Calculated properties

r²SCAN gives Al2GaN3 (Imm2) a static dielectric constant of 9. r²SCAN predicts that RbK2Cu3As2 (R-3m) has a static dielectric constant of 11. PBEsol predicts that RhAgGeS4 (Imma) (remark: doubtful) has a static dielectric constant of 16. PBEsol gives SbAlO2S (P4mm) a static dielectric constant of 175. PBEsol predicts that Sn2Mg2PAs3 (C2) (remark: doubtful) has a static dielectric constant of 14. r²SCAN predicts that InSnF5 (Immm) (-1.5% biaxial strain in the (001) plane) has a static dielectric constant of 11. r²SCAN predicts that Li6OTe2 (P-3m1) has a static dielectric constant of 17. r²SCAN predicts that Tl2PdCl3Br (Amm2) (-1.6% uniaxial strain along [001]) has a static dielectric constant of 12. r²SCAN gives CuPN2 (I-42d) ([001] axis strained uniaxially by -2.4%) a static dielectric constant of 10. PBEsol predicts that HgGeF6 (R-3m) (fixed HgHfF6 cell) has a static dielectric constant of 9. r²SCAN predicts that Cd2Cu2Ba2S5 (C2/m) (+2% strain along the [001] axis, no transverse cell relaxation) has a static dielectric constant of 15. r²SCAN+D3(BJ)-ATM gives GaAlIn2N4 (Pc) a static dielectric constant of 11. r²SCAN predicts that CdZn3Mg2Se2Te4 (C2) has a static dielectric constant of 9. PBEsol predicts that GaIn2Na3O6 (P-31m) has a static dielectric constant of 12. r²SCAN predicts that K4Na2Li2TeSe3 (Fmm2) has a static dielectric constant of 10. PBEsol predicts that PdRb2F3I (Amm2) (remark: doubtful) has a static dielectric constant of 7. PBEsol gives RbTaO3 (rubidium tantalate) (R-3) a static dielectric constant of 10. Experimentally, RbTaO3 (Pm-3m) has a static permittivity of 1500 (300 K, LCR meter). r²SCAN gives β-germanium nitride (+2.4% shear deformation between [1-100] and [11-20]) a static dielectric constant of 9. Measurements on Ge3N4 (phase not stated) find a static permittivity of 6.5 (film). PBEsol predicts that Al2PSb (Pmc21) (+2.4% uniaxial strain along [001]) (remark: doubtful) has a static dielectric constant of 13. PBEsol gives Ca3PtO4 (I4/mmm) a static dielectric constant of 43. r²SCAN gives delta-gallium(III) oxide a static dielectric constant of 12. Experiment gives Ga2O3 (C2/m) a static permittivity of 10 (approximate). r²SCAN+D3(BJ)-ATM gives BaSrCdAs2 (Cmc21) (remark: doubtful) a static dielectric constant of 16. r²SCAN predicts that NbSrNO2 (P4mm) (+4.5% shear deformation between [100] and [001]) has a static dielectric constant of 23. r²SCAN+D4 predicts that wurtzite gallium phosphide (2 GPa) has a static dielectric constant of 11. In experiments on GaP (zincblende, F-43m) at ambient pressure, the static permittivity is 11.1 (300 K). PBEsol predicts that LuGaAl2O6 (R3m) has a static dielectric constant of 16. PBEsol gives ScCN2F (Cmcm) a static dielectric constant of 16. r²SCAN gives GaPS2Se2 (C2) a static dielectric constant of 8. r²SCAN gives Al2In2P3As (R3m) ([0001] axis strained uniaxially by -1%) a static dielectric constant of 11. PBEsol gives NaLi2Tl2Br5 (Cm) a static dielectric constant of 14. PBEsol predicts that Ag2HgSiS4 (I-42m) (remark: doubtful) has a static dielectric constant of 14. PBEsol gives B3As2Sb (Imm2) (+1.2% biaxial strain in the (010) plane) (remark: doubtful) a static dielectric constant of 11. r²SCAN gives Be2SeTe (I-42d) (+2.25% isotropic strain within the (100) plane) a static dielectric constant of 8.